Simulation summary

SrPbTi₂O₆ (P4/mmm, No. 123), under 9 GPa pressure | r2SCAN meta-GGA | volumetric strain -4.201 %
Rh₄CoAl₃ (P3m1, No. 156) | DFT (PBE) (remark: doubtful: it includes the strain energy of another functional's geometry) | ΔEf -0.46 eV atom⁻¹
TaW₄CN₄ (P-6m2, No. 187) | r2SCAN meta-GGA (remark: doubtful: the k-mesh, or the interpolation on it, may be too coarse) | electronic DOS in a window of about ±0.2 eV centered on the Fermi energy 0.369 states/eV per atom
fluorite HfO₂ | r2SCAN+rVV10 | harmonic average of the effective mass of holes over crystal directions 0.707 m₀ | G_Hill 125.8 GPa | isotropic Young's modulus in the Voigt–Reuss–Hill (VRH) scheme 328.6 GPa | elastic constant C11 615.8 GPa | elastic constant C12 116.2 GPa [experimental value: HfO2 (P21/c): shear modulus = 109.2 GPa (powder, sonic resonance at room temperature); HfO2 (monoclinic, P21/c): Young's modulus = 240 GPa (298 K)]
Ca2AsBr (P-6m2) | DFT (PBE) | ΔEf -1.41 eV atom⁻¹
omeiite (OsAs₂) (Pnnm, No. 58) | DFT (PBE) | lowest Γ-point phonon frequency excluding acoustic modes (imaginary reported as negative) 127.8 cm⁻¹
Cs3RbV2F12 (P-4m2) | r2SCAN meta-GGA | maximum local spin moment 0.960 μB
Zr₂MoRh₃ (R-3m, No. 166), biaxial ε∥ = +1.5%, (0001) plane | PET-OMat-S (machine-learned potential) | volume per atom 17.3 Å³/atom
HgIn (R-3m) | PET-OMAD-S (machine-learned potential) | volume per atom 24.5 Å³/atom [experimental value: volume = 24.34 Å³/atom (diffraction)]
V₆PN₂ (P-31m, No. 162) | DFT (PBE) | electronic DOS in a window of about ±0.2 eV centered on the Fermi energy 0.718 states/eV per atom
Na₂Al₂SiSn (P4mm, No. 99) | DFT (PBE) | ΔEf -0.10 eV atom⁻¹
Ru₂PtNi (P4/mmm, No. 123), +2.4% strain applied along the [100] axis | DFT (PBE) | volume per atom 13.8 Å³/atom
YTaO4 (P-4m2), at 4.5 GPa | DFT (PBEsol) | harmonic average of the effective mass of holes over crystal directions 1.290 m₀
Sr₂ZrRuO₆ (I4/m, No. 87) | r2SCAN meta-GGA | electronic DOS in a window of about ±0.2 eV centered on the Fermi energy 0.277 states/eV per atom | spin polarization near the Fermi level -100 % | maximum local spin moment 1.462 μB
EuPdAgAs₂ (P4/nmm, No. 129) | DFT (PBE) | maximum local spin moment 6.531 μB
MnFeCoNi (P4mm, No. 99) | PET-OMat-S (machine-learned potential) | elastic constant C44 143.6 GPa | polycrystalline Poisson's ratio ν (Hill average) 0.062 | longitudinal sound speed in the polycrystalline material 4.919 km/s | transverse acoustic velocity vT in polycrystalline form 3.362 km/s | Debye temperature ΘD from the average sound velocity 492.8 K [experimental value: MnFeCoNi (Fm-3m): Poisson's ratio = 0.22 (polycrystal)]